triiron tetraselenide (Fd-3m), 5 GPa by PBEsol+SOC (remark: doubtful: the run may have ended in a false, metastable or unconverged electronic or spin state) → density of states within about 0.4 eV of the Fermi level 1.334 states/eV per atom, largest spin moment on one atom 0.689 μB, largest orbital moment on one atom, in size 0.033 μB [experiment: Fe3Se4 (C2/m): ordered moment = 2.89 μB (for Fe, on one of the two iron sites, at 4.2 K, by neutron diffraction)]
LaZr2Ir2 (I4/mmm), cell parameters taken from LaTa2Ir2 by HSE06 hybrid DFT → density of states within about 0.2 eV of the Fermi level 0.562 states/eV per atom
CsCl-type CoGa, under biaxial strain of +2% in the (111) plane by r2SCAN meta-GGA (remark: without LO-TO splitting) → top optical phonon 257 cm⁻¹
WAlS4 (Cmmm), +3.6% shear strain between [100] and [001] by DFT (PBEsol) → density of states within about 0.2 eV of the Fermi level 0.600 states/eV per atom, energy relative to the unstrained cell 5.105 meV/atom, shear stress 2.419 GPa
Li2Tl2STeSe2 (P1) by DFT (PBEsol) → energy of formation -0.55 eV per atom
K2AgSbO4 (I-4) by DFT (PBEsol) → mean electron mass 0.38 electron masses
Ti3S2Se4 (P3m1), under biaxial strain of +1% in the (0001) plane by optB88-vdW → density of states within about 0.2 eV of the Fermi level 0.245 states/eV per atom, energy relative to the unstrained cell 1.823 meV/atom, mean in-plane stress, positive in tension 1.349 GPa
ordered Sn0.5Si2.5P4 (Pm) by PET-MAD-S 1.6 (machine-learned potential) (remark: doubtful: the cells may differ in a second way, such as a distortion that only some of them made, so their differences needn't come from the stated change) → volume 22.8 Å³ per atom
PbSi5 (C2/m), under biaxial strain of +2.4% in the (001) plane by r2SCAN meta-GGA (remark: without LO-TO splitting) → top optical phonon 486 cm⁻¹
Ti2Fe (Cmcm) by r2SCAN meta-GGA → volume 14.1 Å³ per atom
InGa5As6 (P31m) by DD-RSH-CAM → theoretical band gap 1.07 eV
PdNb2S4Se2 (C2/m), -0.5% uniaxial strain along [010] by rVV10 → volume 20.8 Å³ per atom
Hg2Zn4TeSSe4 (C2) by DFT (PBEsol) → volume 24.6 Å³ per atom
Cs2Au2ZnHgTe4 (C222) by rev-vdW-DF2 → hole mass (harmonic mean over directions) 0.534 m_e, highest zone-centre vibration of the computed cell 189.4 cm⁻¹, energy of mixing from CsAuHgTe2 and CsAuZnTe2 in the Cmme structure 3.109 meV/atom
ScInAl2N4 (P-4m2), under biaxial strain of -2.4% in the (100) plane by rSCAN → energy relative to the unstrained cell 16.27 meV/atom, mean in-plane stress, positive in tension -8.553 GPa
NbMo2Cu (Ama2) by HSE06 hybrid DFT → density of states within about 0.2 eV of the Fermi level 0.911 states/eV per atom